Calculated properties

With LDA, we obtain for the (010) yttrium niobate surface (P2/c, no. 13) (5.4 Å thick) a computed band gap of 3.83 eV. Experiment gives bulk YNbO4 (C2/c) a band gap of 4.4 eV (transmittance). With HISS, we obtain for the (100) Mo4W5 surface (C2/m, no. 12) (18.9 Å thick) a computed band gap of 0.00 eV. Calculations on Ga2InCdZn2 (P4mm, no. 99) with vdW-DF3-opt2 yield a computed band gap of 0.00 eV. Calculations on TaMo2Si6 (C2/m) with HSE06 yield a computed band gap of 0.00 eV. Calculations on Zn4Cu2Mg (I4/mmm, no. 139) with HSE12s yield a computed band gap of 0.00 eV. Calculations on the (010) Al5NP3As surface (Imm2, no. 44) (3.8 Å thick) with HSE06 yield a computed band gap of 2.23 eV. Calculations on the (10-10) Sc2AsTe surface (R-3m, no. 166) (11.3 Å thick) with r2SCAN yield a computed band gap of 0.00 eV. With vdW-DF-cx, we obtain for the (010) surface of NaAuSe2 (P21/c) (8.4 Å film) a computed band gap of 0.27 eV. Calculations on PtFe3 (R-3m, no. 166) with PBEsol+DMFT yield a computed band gap of 0.00 eV. Calculations on a freestanding sheet of SnLa2I2 (P-3m1, no. 164) (2-layer-thick film) with LAK yield a computed band gap of 0.39 eV. With SOGGA, we obtain for VZr2Hf2Se10 (C2/m, no. 12) a computed band gap of 0.00 eV. Calculations on Hg2Cd2Te3S (P1, no. 1) with HSE06 yield a computed band gap of 0.73 eV. Calculations on V2AlN (R-3m) with OFR2 yield a computed band gap of 0.00 eV. Calculations on the (101) Zn2AgPt2 surface (P4/mbm, no. 127) (10.5 Å thick) with HSEsol yield a computed band gap of 0.00 eV. Calculations on the (10-11) Al4Cu surface (R-3m, no. 166) (4.9 Å thick) with HISS yield a computed band gap of 0.00 eV. With PBEsol, we obtain for In3AgLa2 (P3m1, no. 156) a computed band gap of 0.00 eV. Calculations on a sheet of V2Te3 (C2/m) (1 layer) with HSE12s yield a computed band gap of 0.00 eV. Calculations on the (11-20) surface of RuO3 (P6322) (9.4 Å film) with r2SCAN yield a computed band gap of 0.00 eV. Calculations on SnCu3 (Pm-3m, no. 221) with HSE06 yield a computed band gap of 0.00 eV. Experimentally, SnCu3 (Cmcm) has a band gap of 0 eV (metallic, no gap). With HSEsol, we obtain for SiSbS3 (R-3, no. 148) a computed band gap of 1.28 eV. Calculations on the (010) Al2NP surface (Cm, no. 8) (5.2 Å thick) with r2SCAN yield a computed band gap of 1.35 eV. Calculations on PtAu8 (I4/mmm) with r2SCAN yield a computed band gap of 0.00 eV. Calculations on FeNiRh4S8 (F-43m) with HSE03 (remark: doubtful) yield a computed band gap of 0.42 eV. With r2SCANh, we obtain for Ba2SrPb2Nb4O15 (P3m1) a computed band gap of 4.02 eV. Calculations on the (10-10) MoVSi surface (P-62m, no. 189) (23.0 Å thick) with HSE06 yield a computed band gap of 0.00 eV. Calculations on a freestanding sheet of Mo5Se9Te (Cm, no. 8) (2-layer-thick film) with HSE06+D3(BJ) yield a computed band gap of 1.61 eV. Experimentally, MoSe1.8Te0.2 (alloy, P63/mmc) has an optical gap of 1.49 eV (1 layer, photoluminescence peak). Calculations on the (010) InCuY4 surface (P21/m, no. 11) (3.5 Å thick) with r2SCAN (remark: doubtful: the gap is so narrow that the bands may be crossed or inverted) yield a computed band gap of 0.03 eV. Calculations on NaRhF6 (Fm-3m) with PBEsol+DMFT yield a computed band gap of 0.76 eV. With r2SCAN, we obtain for a (001) film of SrNi4P2 (about 9 Å thick (on the ordered crystal's own axes)) a computed band gap of 0.00 eV. With HISS, we obtain for SnPbSr2O6 (P21/c, no. 14) a computed band gap of 2.98 eV. With PBEsol, we obtain for the (100) GaPdRuHf surface (I-4m2, no. 119) (4.2 Å thick) a computed band gap of 0.00 eV. With r2SCAN+rVV10, we obtain for the (100) RuNiCaGe2 surface (I-4m2, no. 119) (6.0 Å thick) a computed band gap of 0.00 eV.